Computed values

At the r²SCANh level, CaTaO2N [Pmc21] shows a unit-cell parameter a of 7.775 Å, a b of 5.552 Å and a c-axis length of 5.657 Å. According to rVV10, full-Heusler GaTiCo2 has a unit-cell parameter a of 5.858 Å. Experiment gives it a = 5.85 Å (Heusler). According to DFT-PBEsol, WNiBa2O6 [#225] has a unit-cell parameter a of 8.003 Å. In the lab, it shows a = 8.064 Å (diffraction). At the AM05 level, ZnCs2Ge3Se8 [#19] (remark: it relaxed far from the starting structure) shows a unit-cell parameter a of 7.613 Å, a b of 13.783 Å and a c-axis length of 17.772 Å. In the lab, it shows a = 7.576, b = 12.619, c = 17.654 Å (293 K, diffraction, on the paper's own axes). At the PBE0 level, CaB6 [Pm-3m] shows a unit-cell parameter a of 4.134 Å. Experiment gives CaB6 (Pm-3m) a = 4.145 Å (cubic). At the BEEF-vdW level, CrCl2 [Pnnm] shows a unit-cell parameter a of 6.230 Å, a b of 7.124 Å and a c-axis length of 3.467 Å. In experiments on it, a = 6.624, b = 5.974, c = 3.488 Å (X-ray powder diffraction, on the paper's own axes). At the SCAN level, alpha-La2S3 shows a unit-cell parameter a of 7.612 Å, a b of 4.154 Å and a c-axis length of 15.909 Å. In the lab, it shows a = 7.66, b = 4.22, c = 15.95 Å (diffraction, on the paper's own axes). At the PBE0 level, Au2Lu [#139] shows a unit-cell parameter a of 3.657 Å and a c-axis length of 8.989 Å. Measurements on it find a = 3.623, c = 8.875 Å (MoSi2 type). According to AM05, CrF3 [#167] has a unit-cell parameter a of 5.084 Å and a c-axis length of 13.140 Å. In the lab, it shows a = 4.98, c = 13.22 Å (trigonal). At the MS2 level, rhombohedral B4C [R-3m] shows a unit-cell parameter a of 5.609 Å and a c-axis length of 12.074 Å. In the lab, B4C (R-3m) shows a = 5.6, c = 12.12 Å. According to vdW-DF3-opt2, ErBiW2O9 [Pnma] has a unit-cell parameter a of 31.977 Å, a b of 5.646 Å and a c-axis length of 3.924 Å. In the lab, it shows a = 32.112, b = 5.64, c = 3.958 Å (293 K, diffraction, on the paper's own axes). At the rVV10 level, rock-salt CaSe [#225] shows a unit-cell parameter a of 5.959 Å. In the lab, it shows a = 5.927 Å. According to LAK, CaMn2O4 [Pbcm] has a unit-cell parameter a of 3.191 Å, a b of 10.135 Å and a c-axis length of 9.725 Å. In experiments on CaMn2O4 (Pbcm), a = 3.147, b = 9.953, c = 9.672 Å (20 K, diffraction, on the paper's own axes). According to r²SCAN0, Ga2CaO4 [#33] has a unit-cell parameter a of 10.278 Å, a b of 7.696 Å and a c-axis length of 9.096 Å. As measured, it has a = 10.189, b = 7.725, c = 9.032 Å (diffraction, on the paper's own axes). At the AM05 level, Hg6Cs2S7 [#102] shows a unit-cell parameter a of 14.084 Å and a c-axis length of 4.191 Å. In the lab, it shows a = 14.063, c = 4.189 Å (215 K, diffraction). According to PBE+D3, Co3LuB2 [#191] has a unit-cell parameter a of 4.908 Å and a c-axis length of 2.978 Å. Experiment gives Co3LuB2 (P6/mmm) a = 4.959, c = 3.035 Å (diffraction).